Computed values

[r2SCAN meta-GGA] Bi2S3, sheet: CBM depth below vacuum = 5.3 eV
[DFT (PBEsol)] InGa5Al2N8 (I-4m2), under biaxial strain of +1% in the (001) plane: CBM effective mass = 0.18 m_e
[DFT (PBE)] orthorhombic nickel germanide, under biaxial strain of +1% in the (001) plane: lattice constant a = 5.455 Å, unit-cell edge length b = 3.513 Å, c = 5.791 Å, volumetric mass density = 7.859 g cm⁻³, average nearest-neighbour interatomic distance = 2.362 Å, d_min(Ni–first shell) = 2.362 Å [observed: NiGe (Pnma): a = 5.381, b = 3.428, c = 5.811 Å (on the paper's own axes)]
[DFT (PBEsol)] LiHoSe2 (R-3m): volumetric mass density = 6.214 g cm⁻³, average nearest-neighbour interatomic distance = 2.793 Å, lattice constant a = 3.998 Å, c = 19.10 Å, average distance from the Ho site to its 6 nearest neighbors = 2.825 Å
[GW (G0W0 from PBE)] tetragonal tungsten trioxide (P4/nmm), biaxially strained by -3% in the (001) plane, cell otherwise fixed: computed E_gap = 1.2 eV [observed: unstrained WO3 (P21/c): band gap 2.7 eV]
[BLYP] fcc ruthenium: density of electronic states g(E) within roughly 0.2 eV on either side of the Fermi level = 1.226 states/eV per atom, average Fermi velocity = 6.336 10⁵ m/s, modulus of rigidity (Hill average) = 153.2 GPa, polycrystalline Young's modulus (Hill) = 385.0 GPa, elastic stiffness constant C11 = 401.9 GPa, elastic stiffness constant C12 = 194.7 GPa [observed: Ru (hcp, P63/mmc): shear modulus 173 GPa (298 K, annealed), Young's modulus 422 GPa]
[PBE+D3(BJ)] NbReS2Se2 (P3m1): volumetric mass density = 7.314 g cm⁻³, average nearest-neighbour interatomic distance = 2.467 Å, lattice constant a = 3.320 Å, c = 11.92 Å, average distance from the Re site to its 6 nearest neighbors = 2.459 Å
[r2SCAN meta-GGA] L12 NiPt3 (remark: not the ground state; doubtful): magnetization M = 0.4 μ_B/atom
[DFT-LDA] GeSSe (P3m1) (remark: without LO-TO splitting): top zone-centre optical mode = 353 1/cm
[DFT (PBE)] Pb5C3Ge2 (R3m), pressurized to 2 GPa: mean atomic volume = 23 A^3/atom
[PBE+D3(BJ)] WMo3S8 (Imm2), under biaxial strain of -2% in the (010) plane (remark: doubtful): CBM effective mass = 0.50 m_e
[DFT (PBEsol)] Al5InSb6 (P31m): volumetric mass density = 4.527 g cm⁻³, average nearest-neighbour interatomic distance = 2.674 Å, lattice constant a = 7.586 Å, c = 7.214 Å, average distance from the Sb site to its 4 nearest neighbors = 2.691 Å